DFT results

- NaTiS2 (P-3m1): HSE06 DOS within ~0.4 eV of E_F 0.430 states/eV per atom
- Fe6RuIr (P-6m2, hexagonal), 1:1 superlattice: SevenNet-0 (machine-learned potential) G_VRH 42.38 GPa, Hill-averaged Young's modulus 116.3 GPa, maximum zone-centre vibrational frequency of the computational cell 280.9 1/cm, VRH Poisson's ratio 0.372, longitudinal wave velocity of the polycrystalline aggregate 4.369 km s⁻¹, v_t (polycrystal) 1.975 km s⁻¹
- hcp Ta (P63/mmc): vdW-DF-C09 theoretical energy band gap 0.00 eV; vs observed: Ta (Im-3m): band gap 0 eV (a metal, no gap)
- YSeS (Pmmn, orthorhombic), 2:2 superlattice: HSEsol median ħω of optical transitions 6.170 eV
- CoPt3Al2 (Cm, monoclinic): PBEsol net magnetic moment μ 0.17 μB per atom
- ZrGeO4 (I41/a): r2SCAN unit cell dimension a 4.879 Å, c 10.59 Å, ρ 6.004 g/cm³, mean nearest-neighbour distance 1.837 Å; vs observed: a = 4.87, c = 10.57 Å (scheelite type)
- CaCoAuSiGe (Imm2, orthorhombic), 1:1 superlattice: N12 DOS within ~0.4 eV of E_F 0.603 states/eV per atom, spin polarisation of the electronic states near the Fermi level -15.16 %, largest local magnetic moment (spin contribution) 0.881 μB
- CuAgO3 (P2, monoclinic), 2:2 superlattice: evGW0@r2SCAN theoretical energy band gap 1.14 eV
- Cs2KCu3AsP (R3m, rhombohedral): HSE06 heat of formation -0.34 eV atom⁻¹
- LaScPd2InGa (P2/m, monoclinic), 1:1 superlattice: PET-OMAD-S (machine-learned potential) heat of formation -0.79 eV atom⁻¹
- HfTiTe4 (C2/m): r2SCAN+D3(BJ) Hf–neighbour distance averaged over the 6 closest atoms 2.852 Å
- Hf2Ti2Fe3Ir (P4mm), 2 + 2 superlattice: r2SCAN (remark: doubtful) net magnetic moment μ 0.15 μB per atom
- Co3Ni3Cu2 (Pmn21, orthorhombic), 2:2 superlattice: EAM (force field) compression modulus 161 GPa
- CsScTe2 (R-3m, rhombohedral): PET-OMat-S+D3(BJ) (machine-learned potential) heat of formation -1.25 eV atom⁻¹
- B2 VRu (Pm-3m, cubic): PET-OMat-S (machine-learned potential) volume per atom 13.6 Å3/atom; vs observed: volume 13.50 Å³/atom (diffraction)
- ordered Ta0.5Nb0.5V2 (F-43m, cubic): OFR2 DOS within ~0.4 eV of E_F 1.355 states/eV per atom
- TaMoIrRh (Pmmm, orthorhombic): LDA DOS within ~0.4 eV of E_F 0.783 states/eV per atom
- SrFeCoP2 (I-4m2, tetragonal): MACE-MPA-0 (machine-learned potential) single-crystal elastic constant C44 35.30 GPa, maximum zone-centre vibrational frequency of the computational cell 351.2 1/cm, VRH Poisson's ratio 0.287, longitudinal wave velocity of the polycrystalline aggregate 5.365 km s⁻¹, v_t (polycrystal) 2.932 km s⁻¹, elastic-constant Debye temperature T_D 382.9 K
- Hf4PdCu (Cmmm, orthorhombic): MS-PBEl theoretical energy band gap 0.00 eV
- Sc3TiNi2 (P4/mmm, tetragonal): PBEsol heat of formation -0.28 eV atom⁻¹
- Ag2CuNiIn4 (P-6m2, hexagonal), 1:1 superlattice: SOGGA volume per atom 17.9 Å3/atom
- Co3Pt (Pmmn, orthorhombic): r2SCAN DOS within ~0.4 eV of E_F 0.645 states/eV per atom, spin polarisation of the electronic states near the Fermi level -60.82 %, largest local magnetic moment (spin contribution) 2.018 μB
- ReMoS2SeTe (P3m1, trigonal), 1:1 superlattice: rev-vdW-DF2 heat of formation -0.47 eV atom⁻¹
- MnFeNi4Ga2 (P4/mmm, tetragonal): vdW-DF-cx (remark: doubtful: it includes the strain energy of another functional's geometry) heat of formation -0.27 eV atom⁻¹